{"formula": "VGa2", "sg": "P6422", "xc": "rSCAN", "density of electronic states g(E) within roughly 0.2 eV on either side of the Fermi level [states/eV per atom]": 0.751}
{"formula": "Mg3Hg3Se5S", "sg": "Cm", "case": "+1.5% biaxial strain in the (001) plane", "xc": "HSE06@PBE", "calculated minimum direct band gap [eV]": 1.057}
{"formula": "ScGaAl2N4", "sg": "P-42m", "xc": "DFT (PBEsol)", "elastic stiffness coefficient c13 [GPa]": 151.0, "elastic stiffness coefficient c33 [GPa]": 243.4, "elastic stiffness coefficient c44 [GPa]": 109.5, "polycrystalline Poisson's ratio ν (Hill average)": 0.313, "longitudinal acoustic velocity (polycrystalline average) [km/s]": 8.384, "transverse sound velocity v_t of the polycrystalline aggregate [km/s]": 4.376}
{"formula": "HfZrGe2O8", "sg": "I-4", "case": "(001) in-plane biaxial strain of -1.5%", "xc": "DFT (PBEsol)", "electron band mass [mₑ]": 0.87}
{"formula": "In2GaAl2N5", "sg": "R3m", "case": "+1.2% biaxial strain in the (0001) plane", "xc": "DFT (PBEsol)", "strain-induced change in total energy [meV per atom]": 3.706, "mean in-plane normal stress in the tension-positive convention [GPa]": 4.023}
{"formula": "rock-salt LaSb", "sg": "Fm-3m", "xc": "vdW-DF-cx", "volume per atom [Å³/atom]": 34.0, "experiment": "volume 33.93 Å³/atom (diffraction)"}
{"formula": "Si2GeSn", "sg": "P3m1", "case": "at 4 GPa", "xc": "DFT (r2SCAN)", "frequency of the lowest Γ-point optical mode (negative values denote imaginary frequencies) [cm-1]": 52.63}
{"formula": "Mg2SnGeN4", "sg": "Pc", "case": "(001) in-plane biaxial strain of -1%", "xc": "PET-OMat-S (machine-learned potential)", "strain-induced change in total energy [meV per atom]": 1.869, "mean in-plane normal stress in the tension-positive convention [GPa]": -2.295}
{"formula": "WMoN2", "sg": "Imm2", "xc": "DFT (r2SCAN)", "cell parameter a [Å]": 2.851, "cell length b [Å]": 11.44, "c-axis lattice parameter [Å]": 4.950, "ρ_calc [g/cm^3]": 12.66, "mean NN distance [Å]": 2.165, "minimum first-shell distance around Mo [Å]": 2.166}
{"formula": "Fe2NiAu3", "sg": "Fd-3m", "xc": "DFT (PBE)", "heat of formation [eV/atom]": 0.07}
{"formula": "Si3C2Ge", "sg": "P3m1", "xc": "revTPSS", "remark": "doubtful: it includes the strain energy of another functional's geometry", "heat of formation [eV/atom]": -0.04}
{"formula": "cuprite (Cu2O)", "case": "[001], [110] shear strain component = +3%", "xc": "rigid-ion Morse (force field)", "frequency of the lowest Γ-point optical mode (negative values denote imaginary frequencies) [cm-1]": -37.75}